- Ga2InN2Sb in P3m1, No. 156: rev-vdW-DF2 calculated band gap 0.00 eV
- SiSe2 in I-42d, No. 122, constrained to the SiS2 lattice: rev-vdW-DF2 calculated band gap 1.23 eV; vs measured: unstrained SiSe2 (phase not stated): band gap 2.4 eV
- Ir3Pb2Se2 in R-3m, No. 166: DFT-r2SCAN calculated band gap 0.00 eV
- MgS in Fm-3m, No. 225, constrained to the MgSe lattice: GW (G0W0 from PBE) calculated band gap 3.76 eV
- Sn4S5Se3 in R3m: GLLB-SC calculated band gap 1.48 eV; vs measured: SnS1.25Se0.75 (alloy, P-3m1): optical gap 1.71 eV (300 K, piezoreflectance)
- Ga2PAs in P-4m2, No. 115, +0.5% isotropic strain within the (100) plane: GW (G0W0 from PBE) calculated band gap 1.76 eV; vs measured: unstrained Ga2PAs (alloy, F-43m): band gap 2.0 eV (300 K)
- Ga3P2As in P3m1, No. 156: GW (G0W0 from PBE) calculated band gap 1.85 eV
- 2H-SnS2 in P-3m1, No. 164, +3% equibiaxial strain in (0001), other strain components zero: GW (G0W0 from PBE) calculated band gap 1.90 eV; vs measured: unstrained SnS2 (P-3m1): band gap 2.28 eV (single crystal, XPS and inverse photoemission)
- AuBiCl4 in Cmmm, No. 65: PBE+D3(BJ) calculated band gap 0.89 eV
- WMo3O8 in R-3: DFT-PBEsol calculated band gap 0.00 eV
- HfZrTi2O8 in Cm, No. 8, -2% axial strain in the [010] direction: DFT-r2SCAN calculated band gap 3.83 eV
- AuInCl4 in C2/m, No. 12: SCAN calculated band gap 1.20 eV
- Rb2AuCuO2 in C2/m, No. 12: GW (G0W0 from PBE) calculated band gap 1.98 eV
- Sr7CaTi8O24 in Pm-3m, No. 221, -0.5% isotropic strain within the (111) plane: DFT-PBE calculated band gap 1.81 eV
- InAlPAs in Pmm2, -3% biaxial strain in the (001) plane: DFT-PBE calculated band gap 0.93 eV
- MgZn2O3 in Imm2, No. 44, +2% axial strain in the [010] direction: vdW-DF calculated band gap 1.80 eV; vs measured: MgZn2O3 (alloy, P63mc): band gap 3.99 eV (film, optical transmission)
- Zr2InC MAX phase in P6_3/mmc, No. 194, +1.5% isotropic strain within the (0001) plane: DFT-PBEsol calculated band gap 0.00 eV
- Sb4PO4I in C2/m, No. 12: DFT-PBEsol calculated band gap 0.00 eV
- SnSiO4 in F-43m, No. 216: HSE06@PBE calculated band gap 4.89 eV
- ZnTe in R3m, No. 160: DFT-PBE calculated band gap 1.07 eV; vs measured: ZnTe (F-43m): band gap 2.26 eV
- BiRuO3 in P4mm, No. 99, under 20 GPa: r2SCAN+rVV10 calculated band gap 0.00 eV
- HfNb2CN2 in P-3m1, No. 164: revPBE calculated band gap 0.00 eV
- WSO6 in P4mm: DFT-HSE06 calculated band gap 2.56 eV
- CdHgZn2Te4 in Cm, No. 8, +2% axial strain in the [010] direction: PBE+D3(BJ) calculated band gap 0.33 eV